First-principles data

| compound | space group | case | theory | remark | result | experiment |
|---|---|---|---|---|---|---|
| CsKNbVN4 | Pmm2 | 2 + 2 superlattice | HSE | doubtful | hole mass (harmonic mean over directions) 0.373 m_e | - |
| Cr6CuPt | P-4m2 | 2 + 2 superlattice | SevenNet-0 (machine-learned potential) | - | energy of formation 0.01 eV/atom | - |
| AlAg | P-3m1 | 2 + 2 superlattice | PET-MAD-S 1.6 (machine-learned potential) | - | bulk modulus 93 GPa | - |
| YGaSi2 | #123 | - | HSE | - | elastic constant C33 122.3 GPa; elastic constant C44 49.59 GPa; highest zone-centre vibration of the computed cell 290.1 cm⁻¹; Poisson's ratio (Hill average) 0.287; longitudinal speed of sound in a polycrystal 5.344 km/s; transverse speed of sound in a polycrystal 2.919 km/s | - |
| YScTa2Ir4Sb4 | #6 | 1 + 1 superlattice | HLE17 | - | mean electron mass 0.68 m_e | - |
| NiTe | - | 2D sheet, two layers, parallel, Te over Ni | r²SCAN | - | work function 4.73 eV | - |
| CdHgAs4 | F222 | - | GGA-PBEsol | - | energy of formation 0.02 eV/atom | - |
| Na2SrSeS | #156 | 3 + 3 superlattice | HSE | - | mean electron mass 0.26 m_e | - |
| MgZnS2 | #156 | 1 + 1 superlattice | HSE | - | hole mass (harmonic mean over directions) 0.536 m_e; shear modulus (Hill average) 25.53 GPa; Young's modulus (Hill average) 67.86 GPa; Poisson's ratio (Hill average) 0.329; longitudinal speed of sound in a polycrystal 5.785 km/s; transverse speed of sound in a polycrystal 2.921 km/s | - |
| Mo2C | #164 | - | r²SCAN+SOC | - | density of states within about 0.4 eV of the Fermi level 0.506 states/eV per atom | - |
| FeIr4ZnGa2 | #123 | - | r²SCAN | - | longitudinal speed of sound in a polycrystal 5.015 km/s; transverse speed of sound in a polycrystal 2.625 km/s; elastic Debye temperature 366.0 K | - |
| Cr2NiB2 | #71 | - | MACE-MPA-0 (machine-learned potential) | - | energy of formation -0.36 eV/atom | - |
| Sr3CaAg2Sb2 | #115 | - | MACE-MPA-0 (machine-learned potential) | - | energy of formation -0.69 eV/atom | - |
| PbSeS | P4/nbm | 2 + 2 superlattice | r²SCAN | - | volume 25.6 Å³/atom | - |
| CsAuTe | #63 | - | r²SCAN | - | calculated band gap 1.94 eV | - |
| ZrMoSe4 | Cm | - | r²SCAN+D3(BJ) | - | density of states within about 0.4 eV of the Fermi level 0.526 states/eV per atom | - |
| Ba2NiPtRu2Ge4 | #115 | 2 + 2 superlattice | GGA-PBEsol | - | volume 20.5 Å³/atom | - |
| LaFI2 | - | 2D sheet, two layers, parallel, I over I | HSE06+D3 | - | calculated smallest direct gap 3.767 eV; binding energy of the two layers 0.102 J/m² | - |
| MnP-type PtSi | - | - | GGA-PBEsol | - | volume 14.9 Å³/atom | volume = 14.79 Å³/atom (diffraction) |
| HgCu2SbSe4 | #121 | - | MS2 | doubtful: it includes the strain energy of another functional's geometry | energy of formation -0.08 eV/atom | - |
| Y2ZnMg | #123 | - | mBEEF | doubtful: it includes the strain energy of another functional's geometry | energy of formation -0.26 eV/atom | - |
| NiAs-type IrSn | - | - | WC | - | calculated band gap 0.00 eV | - |
| Ni4BC | #187 | 1 + 1 superlattice | SevenNet-0 (machine-learned potential) | - | shear modulus (Hill average) 19.94 GPa; Young's modulus (Hill average) 57.24 GPa; highest zone-centre vibration of the computed cell 624.2 cm⁻¹; Poisson's ratio (Hill average) 0.435 | - |
| YSiGe | P6/mmm | 1 + 1 superlattice | PET-OMAD-S (machine-learned potential) | - | energy of formation -0.59 eV/atom | - |
| TaNbCo4 | #216 | 1 + 1 superlattice | r²SCAN | - | calculated band gap 0.00 eV | - |
| RbKO2 | #12 | 2 + 2 superlattice | GGA-PBEsol | - | bulk modulus 34 GPa | - |
| Ti6SnPb | #200 | 1 + 1 superlattice | r²SCAN+rVV10 | - | energy of formation -0.25 eV/atom | - |
| BaSrMg2P2H2 | #156 | 1 + 1 superlattice | WC | - | mean electron mass 0.39 m_e | - |
| Rb2Pt3S4 | Fmmm | - | WC | - | calculated band gap 1.34 eV | - |
| LiHg2InS4 | #82 | - | DFT-LDA | - | mean electron mass 0.13 m_e | - |
| Pd2B | #140 | - | GGA-PBEsol | - | density of states within about 0.4 eV of the Fermi level 0.386 states/eV per atom | - |
| LaPrCu2O6 | R32 | 1 + 1 superlattice | SevenNet-l3i5 (machine-learned potential) | - | highest zone-centre vibration of the computed cell 512.9 cm⁻¹ | - |